Computed values

Within PET-OMat-S (machine-learned potential), Co5Ge3 (space group Cmmm) (+2.4% biaxial strain in the (010) plane) is found to have an E(ε) − E(0) of 12.07 meV per atom and a mean in-plane stress σ$_{∥}$ (positive = tensile) of 6.490 GPa.
Within PET-MAD-S 1.6+D3(BJ) (machine-learned potential), C6H2B2F2Se4 (space group P-1) is found to have an isotropic shear modulus μ (Hill approximation) of 5.43 GPa, a polycrystalline Young's modulus (Hill) of 13.75 GPa and a Hill-averaged Poisson ratio of 0.266.
Within r2SCAN+SOC, SrMnO3 (space group R-3c) (spins ferromagnetic) is found to have a maximum local spin moment of 2.726 μ_B and a max. abs. orbital moment on a single atom of 0.019 μ_B. Experimentally, SrMnO3 (Pm-3m) has an ordered moment of 2.6 μB (for Mn, 77 K, neutron diffraction).
CsPbBr3 (space group Cmcm) (+1% uniaxial strain along [100]) was studied in revPBE0, where its calculated E$_{g}$ equals 4.38 eV.
open-framework Si (Si24) ([001] axis strained uniaxially by +1.6%) was studied in r²SCAN, where its atomic volume equals 21.9 Å3/atom. Experiment gives unstrained Si (Fd-3m) a volume of 20.02 Å³/atom (300 K, diffraction).
Within WC, AlB2-type HfB$_{2}$ is found to have a R(589 nm) of 49.75 %, an index of refraction at 589 nm of 3.422, an optical extinction coefficient at a wavelength of 589 nm of 2.773, an index of refraction at 193 nm of 2.047 and an optical extinction coefficient at a wavelength of 193 nm of 1.704.
Within GGA-PBEsol, Sc4PtNi2Al (space group R-3m) is found to have an atomic volume of 16.8 Å3/atom.
tetragonal SiC (space group P$\bar{4}$m2, no. 115) (+1% biaxial strain parallel to (001)) was studied in N12, where its atomic volume equals 10.1 Å3/atom. As measured, unstrained SiC (24-layer polytype, R3m) has a volume of 10.37 Å³/atom (diffraction).
tetragonal ordered Mg$_{0.4}$Hg$_{0.6}$Te (space group I$\bar{4}$m2, no. 119) was studied in r²SCAN (remark: without LO-TO splitting), where its highest phonon wavenumber at q = 0 (without LO–TO splitting) equals 272 cm-1.
V2W2Mo3 (space group C2/m) (-2.25% biaxial strain in the (001) plane) was studied in PET-OMAD-S (machine-learned potential), where its E(ε) − E(0) equals 19.08 meV per atom and its mean in-plane stress σ$_{∥}$ (positive = tensile) equals -9.403 GPa.
Within vdW-DF-C09, monoclinic BiLaH$_{2}$I$_{4}$ (space group C2/m, no. 12) is found to have an electron effective mass m* of 0.52 m_0.
orthorhombic Sc$_{2}$BaB$_{2}$O$_{7}$ (space group Cmcm, no. 63) was studied in r2SCAN+rVV10 (remark: doubtful: it includes the strain energy of another functional's geometry), where its formation energy equals -3.27 eV per atom.
Within LDA, triclinic C$_{6}$H$_{4}$F$_{4}$Br$_{2}$P$_{2}$ (space group P$\bar{1}$, no. 2) is found to have an atomic volume of 14.1 Å3/atom.
Within GGA-PBEsol, L12 AlNi$_{3}$ (ε$_{biax}$ = +2% in the (001) plane, all other strains zero) is found to have a mean nearest-neighbor separation of 2.513 Å, a shortest Al–neighbor distance in the first coordination shell of 2.513 Å and a longest center-to-vertex distance in the Al coordination polyhedron of 2.538 Å.
wolframite-type TaGaO$_{4}$ (space group P2/c, no. 13) was studied in HSE, where its calculated lowest direct band-gap energy E$_{dir}$ equals 5.413 eV.
Within SevenNet-l3i5 (machine-learned potential), tetragonal NiFe$_{2}$Mn$_{3}$ (space group I4/mmm, no. 139) is found to have a formation energy of 0.04 eV per atom.